Calculated properties

[TASK] C3H9Br2IS (C2/c, No. 15), P = 4 GPa: theoretical energy gap = 3.0 eV
[PBEsol+SOC] AuCu3-type NpGa3: theoretical energy gap = 0.0 eV
[HSE06] Mg-La-Sn compound Mg2La3Sn (Cmmm, No. 65), uniaxially strained by -1.2% along [010]: theoretical energy gap = 0.0 eV
[LDA] RbSrSb (rubidium strontium antimonide) (P6_3/mmc, No. 194), with the lattice vectors of KSrSb: theoretical energy gap = 0.3 eV
[r2SCAN+D3(BJ)] Sb3AsS3 (R-3m), -0.75% biaxial strain in the (0001) plane: theoretical energy gap = 0.0 eV
[HSE03+SOC] Ca2PdPtAu2Al4 (Amm2, No. 38): theoretical energy gap = 0.0 eV
[HSE06] Sr2CaMgCl8 (strontium calcium magnesium chloride) (Cmmm, No. 65): theoretical energy gap = 6.2 eV
[PBEsol] rock salt InP (Fm-3m, No. 225), -1% biaxial strain parallel to (001): theoretical energy gap = 0.0 eV [observed: unstrained InP (phase not stated): band gap 1.35 eV (direct, approximate)]
[HSE06] Ir-Al compound IrAl5 (P4/mmm, No. 123): theoretical energy gap = 0.0 eV
[HSE06] NaCrO2 (C2/m): theoretical energy gap = 4.9 eV
[PBEsol] TaNb2Si6 (tantalum niobium silicide) (P1, No. 1): theoretical energy gap = 0.0 eV
[vdW-DF-cx+SOC] USb2 (uranium antimonide) (P4/nmm, No. 129), uniaxially strained by +1.5% along [100]: theoretical energy gap = 0.0 eV [observed: unstrained USb2 (P4/nmm): band gap 0 eV (a metal, no gap)]
[PBEsol] ZnAl2HfN4 (zinc aluminum hafnium nitride) (Pm, No. 6): theoretical energy gap = 2.4 eV
[HSE06] Sc2ZrAs3 (scandium zirconium arsenide) (I4/mmm, No. 139), with the lattice vectors of Sc2TiAs3: theoretical energy gap = 0.0 eV
[TM] Ca2CdO3 (calcium cadmium oxide) (Immm, No. 71), with the lattice vectors of Ca2MgO3: theoretical energy gap = 2.6 eV
[PBEsol] Au-In compound AuIn4 (I4_1/a, No. 88), with the lattice vectors of AuSn4: theoretical energy gap = 0.0 eV
[r²SCAN] Cu2AlBS4 (C2, No. 5): theoretical energy gap = 2.2 eV
[HSE06] Nb3Ru3Ga2 (R3m): theoretical energy gap = 0.0 eV
[LDA] Mg2HgSe3 (C2/m): theoretical energy gap = 0.0 eV
[HSE06] BaSnV2O8 (barium tin vanadium oxide) (P-3m1, No. 164), with the lattice vectors of BaTiV2O8: theoretical energy gap = 5.0 eV
[rVV10] C5H3ClN2O2 (P1, No. 1), P = 4 GPa: theoretical energy gap = 2.1 eV
[r²SCAN] ordered Hf0.25Zr0.75O2 (I-42m, No. 121), +0.75% biaxial strain parallel to (100): theoretical energy gap = 4.7 eV
[HSE06] Hf5Al2N3 (hafnium aluminum nitride) (R-3m, No. 166), uniaxially strained by +0.5% along [11-20]: theoretical energy gap = 0.0 eV
[r2SCAN0] CuBi2S3F (P21/m), +2% uniaxial strain along [010], other dimensions held (remark: doubtful): theoretical energy gap = 1.4 eV
[sX-LDA] Ca2ZnO3 (calcium zinc oxide) (P-3m1, No. 164): theoretical energy gap = 5.1 eV
[HSE06] Hf-Mn-Cu compound HfMn2Cu3 (P4/mmm, No. 123): theoretical energy gap = 0.0 eV
[HSE06] ordered AlSe0.5S0.5 (P2/m, No. 10): theoretical energy gap = 2.4 eV
[HSE06] VNiSb (vanadium nickel antimonide) (P6_3/mmc, No. 194): theoretical energy gap = 0.0 eV
[vdW-DF3-opt2] CGa4F6O (R3m, No. 160), P = 1 GPa: theoretical energy gap = 2.8 eV
[GW (G₀W₀@HSE06)] Ag3GeF7 (R3m): theoretical energy gap = 4.0 eV
[LDA] La4BiS7 (P-4m2): theoretical energy gap = 0.0 eV
[LDA] Ru-Co compound Ru3Co2 (I4/mmm, No. 139), uniaxial [001] strain of +2.4%, laterally clamped: theoretical energy gap = 0.0 eV